Calculated properties

YbRu₂Si₂ (No. 139)
functional: MACE-MPA-0 (machine-learned potential)
formation energy: -0.82 eV per atom

LiNbO3-type magnesium metatitanate (No. 161), uniaxial [11-20] strain of +1%
functional: DFT-r2SCAN
average volume per atom: 10.2 A^3/atom
measured: unstrained MgTiO3 (R-3): volume 10.26 Å³/atom (diffraction)